titanium tantalum selenide TiTa2Se4 [C2/m], (110) facet, film 13.1 angstroms in thickness by PBEsol => magnetic moment 0.1 μB per atom
β′-MoO3 [P21/c], Lu substituting for Mo (site 1 of 2), 1 in 8 by r2SCAN+rVV10 => calculated E_LUMO − E_HOMO 0.853 eV
bismuth aluminum oxide BiAlO3, film with its surfaces parallel to the (001) planes, roughly 10 angstroms thick, using the ordered phase's crystallographic axes by HSE06 => calculated Eg 3.0 eV
intermetallic RuSn2 [I4/mcm], Ge on the Sn site, Ge doping level: 25% by MS-B86bl => DOS within ~0.4 eV of EF 0.639 states/eV per atom
CrRh2, (010) film, about 14 Å thick ({10-10} on the underlying hexagonal axes), with Ir for the outermost Rh by HSEsol => calculated Eg 0.0 eV
radium rhodium fluoride RaRhF6 [R-3m] by PBEsol => transverse elastic wave velocity in the polycrystal 1.821 km s⁻¹, Debye temperature derived from elastic moduli 246.1 K
ordered In0.8Al0.2Sb [I-4], Ti on the Al site, on 1 of 4 sublattice sites by r2SCAN => lattice parameter along the a axis 10.24 Å, c-axis length 6.502 Å, ⟨d⟩ from the doped site to its 4 NNs 2.734 Å, relative change in volume per atom 0.529 %
C2N5Nb6Ta [P-6m2], Pb on the Nb site (site 1 of 3), Pb doping level: 5.56% by r2SCAN => DOS within ~0.4 eV of EF 0.365 states/eV per atom
V2WMoTe8 [P3m1], Ta substituting for Mo, 1 in 4 by TM (remark: doubtful: the moment doesn't fit the electron count, so bands are partly filled on this k-mesh) => calculated E_LUMO − E_HOMO 0.000 eV
ordered W0.75Mo0.25S2 [P-6m2] by GFN1-xTB (tight binding) (remark: doubtful: it relaxed to a cell whose proportions differ from the given one's by over 8%) => calculated widest DOS gap near the Fermi level EF 0.814 eV, calculated E_LUMO − E_HOMO 0.814 eV; vs lab value: W0.75Mo0.25S2 (alloy, P63/mmc): optical gap 1.9 eV (1 layer, reflectance contrast at room temperature)
intermetallic Nb2Co3Zn2 [R-3m] by SOGGA => DOS within ~0.2 eV of EF 0.507 states/eV per atom, spin polarization ratio near the Fermi energy 15.84 %, highest spin moment of any atom 0.905 Bohr magnetons
cobalt nickel silicide CoNi4Si10 [C2/m] by LDA => DOS within ~0.4 eV of EF 0.237 states/eV per atom
strontium metaantimonate [C2/m] by r2SCAN => density ρ 5.238 g cm⁻³, mean distance to the closest neighbouring atom 2.005 Å, lattice parameter along the a axis 10.03 Å, cell parameter along the b axis 3.979 Å, c-axis length 7.650 Å, cell angle beta (conventional cell) 117.5 degrees
intermetallic MnCo2Sn3 [Cmmm] by r2SCAN => DOS within ~0.4 eV of EF 0.619 states/eV per atom, spin polarization ratio near the Fermi energy -11.59 %, highest spin moment of any atom 3.428 Bohr magnetons
niobium carbide Nb3C [Pmmn] by SCAN => calculated Eg 0.0 eV
lanthanum nickel boride LaNi4B [P6/mmm], Ga on the B site, on 1 of 6 sublattice sites by HSE06 => substitution energy 1.1 eV
Li2PbGeCl6 [R3] by HSE06 => E_f -1.4 eV/atom
Sc4RhPt2Pd [R-3m], neutral Sc vacancy (next to 3 Pd, 4 Pt and 1 Rh), 32-atom cell, from the pure elements by r2SCAN => defect formation enthalpy ΔHf 2.8 eV
ordered Ga0.5Al0.5As [P1], Ge on the As site (site 1 of 6), on 1 of 12 sublattice sites by r2SCAN (remark: doubtful: it includes the strain energy of another functional's geometry) => substitution energy 1.9 eV
Mn2AgAl3 [P4/mmm], (110) surface, 7.8 Å film by PBEsol (remark: doubtful) => DOS within ~0.2 eV of EF 0.632 states/eV per atom
RuPt6Pd [P4/mmm], neutral Pd vacancy, 32-atom cell by r2SCAN => DOS within ~0.4 eV of EF 1.371 states/eV per atom
TiCoNi2Al2, (010) film, about 12 Å thick (on the ordered crystal's own axes) by r2SCAN => DOS within ~0.2 eV of EF 0.472 states/eV per atom
NiAs-type titanium monoselenide, Ga on the Ti site, on 1 of 18 sublattice sites by rev-vdW-DF2 (remark: doubtful: it includes the strain energy of another functional's geometry) => substitution energy 2.7 eV
tantalum niobium vanadium nitride TaNb4V2N7 [P-6m2] by r2SCAN => E_f -1.3 eV/atom